DFT results

In experiments on ScFe2 (Fd-3m), the volume is 14.53 Å³/atom (diffraction).
Task: estimate the MACE-MPA-0 (machine-learned potential) result for C14 ScFe$_2$.
Answer: mean atomic volume 14 Å³ per atom

Experimentally, GeO2 (P42/mnm) has a volume of 9.26 Å³/atom (diffraction).
Task: estimate the DFT (r2SCAN) result for rutile GeO2 (space group P42/mnm).
Answer: mean atomic volume 9 Å³ per atom

Measurements on unstrained SiO2 (P3221) find a volume of 12.56 Å³/atom (298 K, diffraction).
Task: estimate the DFT-PBE result for silica (space group C2) (+1.5% (001) biaxial strain).
Answer: mean atomic volume 18 Å³ per atom

Task: estimate the DFT-PBEsol result for PtPdMn$_2$ (space group C2/m) (remark: not the ground state).
Answer: mean atomic volume 14 Å³ per atom

Q: What does PET-OMat-S (machine-learned potential) give for NbCr$_4$MoC$_6$ (space group P$\bar{6}$m2)?
A: The mean atomic volume is 9 Å³ per atom.

Q: What does DFT (r2SCAN) give for NaMoSO (space group R3m) (+2% (0001) biaxial strain)?
A: The mean atomic volume is 14 Å³ per atom.

Task: estimate the DFT-PBE result for CoCdO$_3$ (space group Pnma).
Answer: mean atomic volume 10 Å³ per atom

Task: estimate the DFT-PBEsol result for Ge3HfO8 (space group Immm).
Answer: mean atomic volume 10 Å³ per atom

Q: What does DFT-PBE give for zirconium titanate (space group I$\bar{4}$m2)?
A: The mean atomic volume is 13 Å³ per atom.

Q: What does DFT-PBEsol give for Co3Ag (space group Pmmm) (-1.5% biaxial strain in the (001) plane)?
A: The mean atomic volume is 12 Å³ per atom.

Experimentally, unstrained ZnSe (F-43m) has a volume of 22.55 Å³/atom (diffraction).
Task: estimate the Stillinger-Weber (force field) result for zinc selenide (-3% (001) biaxial strain).
Answer: mean atomic volume 22 Å³ per atom

Q: What does DFT (r2SCAN) give for Cd$_3$Se$_2$Te (space group P$\bar{3}$m1)?
A: The mean atomic volume is 25 Å³ per atom.